DFT results

InAl2P2As in P3m1 (on the lattice of GaAl2P2As) was studied in r2SCAN, where its hole effective mass (harmonic mean over directions) equals 0.323 mₑ.
Within PET-OMat-S (machine-learned potential), Ba3Ge2Si2 in Immm (at 3 GPa) is found to have a V/N of 28.0 Å³/atom.
Within PBEsol, YInF6 in R-3 is found to have a lowest ω_opt(Γ) (< 0 if imaginary) of 40.85 cm-1.
trigonal V3Mo2Cr4 in P-3m1, no. 164 was studied in r2SCAN, where its V/N equals 12.9 Å³/atom.
rhombohedral GdKSe2 in R-3m, no. 166 was studied in PBEsol, where its V/N equals 28.7 Å³/atom.
rhombohedral ordered Bi2Se1.5Te1.5 in R3m, no. 160 (+1.6% uniaxial strain along [11-20]) was studied in BEEF-vdW, where its V/N equals 34.5 Å³/atom.
CaMgO4 in R-3 (P-1 order with 50% unlike pairs) was studied in LDA (remark: doubtful: it includes the strain energy of another functional's geometry), where its E − E(P21/c ordering) equals 27.77 meV per atom.
Within optB88-vdW, Ta5Nb5Mn2 in Pmm2 (Pmm2 order with 34% unlike pairs) is found to have a D(E) averaged from about 0.4 eV below to about 0.4 eV above E_F of 1.031 states/eV per atom.
Within HSE06, orthorhombic Mg5Ag6Pb in Immm, no. 71 is found to have a calculated band-gap energy of 0.00 eV.
monoclinic Mg2PbZnSe4 in Pm, no. 6 was studied in PBEsol, where its median energy of optical transitions equals 4.408 eV.
Within r2SCAN, cubic MnCo2Al in Fm-3m, no. 225 is found to have a D(E) averaged from about 0.2 eV below to about 0.2 eV above E_F of 0.683 states/eV per atom, an average band velocity magnitude at E_F of 2.276 10⁵ m/s, a spin polarization near E_F of -9.56 % and a highest spin magnetic moment among all atomic sites of 3.110 Bohr magnetons.
cubic Cs2SnF6 in Fm-3m, no. 225 was studied in LDA, where its V/N equals 19.3 Å³/atom.
Lu2NiZnO6 in C2/m was studied in r2SCAN, where its effective mass of electrons equals 1.70 mₑ.
In4NSb3 in I222 (at 4 GPa) was studied in r2SCAN (remark: doubtful: the k-mesh, or the interpolation on it, may be too coarse), where its D(E) averaged from about 0.2 eV below to about 0.2 eV above E_F equals 0.399 states/eV per atom.
tetragonal Ir4HgIn3 in P4/mmm, no. 123 was studied in MACE-MPA-0 (machine-learned potential) (remark: doubtful: it relaxed to a cell whose proportions differ from the given one's by over 8%; without LO-TO splitting), where its highest phonon wavenumber at q = 0 (without LO–TO splitting) equals 185 cm-1.
Within SOGGA, rhombohedral Pt in R-3m, no. 166 is found to have a D(E) averaged from about 0.2 eV below to about 0.2 eV above E_F of 1.795 states/eV per atom and an average band velocity magnitude at E_F of 3.568 10⁵ m/s.
NpRh2Ge2 in I4/mmm (+0.5% biaxial strain in the (110) plane) was studied in PBEsol, where its lattice parameter a equals 4.052 Å, its cell length c equals 10.48 Å, its D_calc equals 11.35 g/cm3, its mean nearest-neighbour distance equals 2.575 Å, its minimum distance from Np to its nearest neighbors equals 3.121 Å and its distance from Np to its farthest first-shell neighbor equals 3.312 Å.
Within r2SCAN, V3W5 in Im-3m is found to have a lattice parameter a of 6.198 Å, a D_calc of 14.95 g/cm3, a mean nearest-neighbour distance of 2.684 Å, a minimum distance from V to its nearest neighbors of 2.684 Å and a distance from V to its farthest first-shell neighbor of 2.684 Å.
Within r2SCAN, MnAu2Ag6 in P-1 is found to have a D(E) averaged from about 0.2 eV below to about 0.2 eV above E_F of 0.303 states/eV per atom, a spin polarization near E_F of -13.55 % and a highest spin magnetic moment among all atomic sites of 4.135 Bohr magnetons.
monoclinic Pt2NiCu3 in C2/m, no. 12 was studied in HSE06, where its calculated band-gap energy equals 0.00 eV.
Zr2ScCo3 in Immm was studied in MACE-MPA-0 (machine-learned potential) (remark: without LO-TO splitting), where its highest phonon wavenumber at q = 0 (without LO–TO splitting) equals 243 cm-1.
Within PBEsol, monoclinic InB3N2P2 in Pm, no. 6 is found to have a formation energy of -0.20 eV atom⁻¹.
Within SevenNet-0 (machine-learned potential), tetragonal Ni12AlSb3 in P4/mmm, no. 123 (on the lattice of Ni12AlAs3) is found to have an elastic modulus C44 of 91.22 GPa, a polycrystalline Poisson's ratio ν (Hill average) of 0.379, a speed of sound (longitudinal, polycrystalline) of 6.222 km/s, a polycrystalline transverse sound velocity of 2.744 km/s and a Θ_D (elastic) of 409.8 K.
Within LDA, tetragonal Cr2MoZn12 in I4/m, no. 87 is found to have a magnetic moment of 0.47 μB per atom.
Within HSE06, NaCrSe2 in P-3m1 is found to have a V/N of 20.8 Å³/atom. When NaCrSe2 (R-3m) is measured, the volume is 20.34 Å³/atom (4 K, diffraction).
Within r2SCAN, tetragonal Au5Zn3 in P4/mmm, no. 123 is found to have a D(E) averaged from about 0.2 eV below to about 0.2 eV above E_F of 0.229 states/eV per atom.
Within PBEsol, tetragonal NpOs2Si2 in I4/mmm, no. 139 is found to have a V/N of 16.2 Å³/atom.
Within LDA, In3Te2 in R-3m is found to have a calculated band-gap energy of 0.00 eV.
Within PBEsol, monoclinic BaPd2Te4 in P2_1/m, no. 11 is found to have a V/N of 30.0 Å³/atom.
orthorhombic Al4SiO4 in Cmc2_1, no. 36 was studied in r2SCAN, where its median energy of optical transitions equals 6.179 eV.
Be4Hg3S6Se in R3m was studied in HSE06, where its calculated minimum direct band gap equals 1.260 eV.
Within PBEsol, cubic perovskite LaNiO3 is found to have a D(E) averaged from about 0.2 eV below to about 0.2 eV above E_F of 0.302 states/eV per atom.